DFT results

In the lab, InN (P63mc) shows a volume of 15.39 Å³/atom (diffraction). Within LDA, rock-salt InN (Fm-3m) is found to have a volume of 12 Å³ per atom.
Y2ZrIn2 (Immm) was studied in GGA-PBEsol, where its volume equals 26 Å³ per atom.
Within r²SCAN, BeCdZn2S4 (Amm2) is found to have a volume of 20 Å³ per atom.
HfZrTiTe3S3 (P1) was studied in r2SCAN+D3(BJ), where its volume equals 26 Å³ per atom.
As measured, TaGe2 (P6222) has a volume of 15.79 Å³/atom (diffraction). Within PET-MAD-S 1.6 (machine-learned potential), TaGe2 (tantalum digermanide) (Fddd) is found to have a volume of 16 Å³ per atom.
CsAcS2 (R-3m) was studied in GGA-PBEsol, where its volume equals 34 Å³ per atom.
Within r²SCAN, TiPtSi (F-43m) (at 6 GPa) is found to have a volume of 16 Å³ per atom.
FeSi (Pm-3m) was studied in TPSS, where its volume equals 10 Å³ per atom.
Within GGA-PBEsol, Zn2SnSiAs3P (P1) is found to have a volume of 22 Å³ per atom.
Measurements on ScCu2In (Fm-3m) find a volume of 16.09 Å³/atom (diffraction). Within GGA-PBEsol, L21 ScCu2In is found to have a volume of 16 Å³ per atom.
In3AlAs3P (R3m) was studied in GFN1-xTB (tight binding), where its volume equals 25 Å³ per atom.
CaYZn (I4mm) was studied in SevenNet-l3i5 (machine-learned potential), where its volume equals 28 Å³ per atom.
In the lab, unstrained Ti3Au (Pm-3m) shows a volume of 17.83 Å³/atom (diffraction). Within HSE, Ti3Au (P4/mmm) (+1% (001) biaxial strain) is found to have a volume of 17 Å³ per atom.
Ca2La4CoNi3 (Cm) was studied in GGA-PBEsol, where its volume equals 25 Å³ per atom.
Within SOGGA11, In4Al3N7 (R3m) is found to have a volume of 13 Å³ per atom.
Within PET-MAD-S 1.6 (machine-learned potential), Zr2CoSi2 (C2/m) is found to have a volume of 16 Å³ per atom.